{"compound": "Be2BO3H", "space_group": "R-3c, rhombohedral", "system": "(0001) in-plane biaxial strain of +3%, no out-of-plane cell relaxation", "method": "DFT-HSE06", "calculated energy band gap [eV]": 7.52}
{"compound": "PbO2", "space_group": "Pnma", "system": "-1.5% biaxial strain in the (010) plane", "method": "MACE-MPA-0 (machine-learned potential)", "mean atomic volume [Å³/atom]": 13.7, "observed": "unstrained PbO2 (P42/mnm): volume 13.88 Å³/atom (diffraction)"}
{"compound": "Al2SeS", "space_group": "R3m", "method": "rev-vdW-DF2", "electron band mass [m_0]": 0.47}
{"compound": "Co2IrNi2Al5", "space_group": "Amm2, orthorhombic", "method": "PET-OMat-S (machine-learned potential)", "ΔHf [eV atom⁻¹]": -0.68}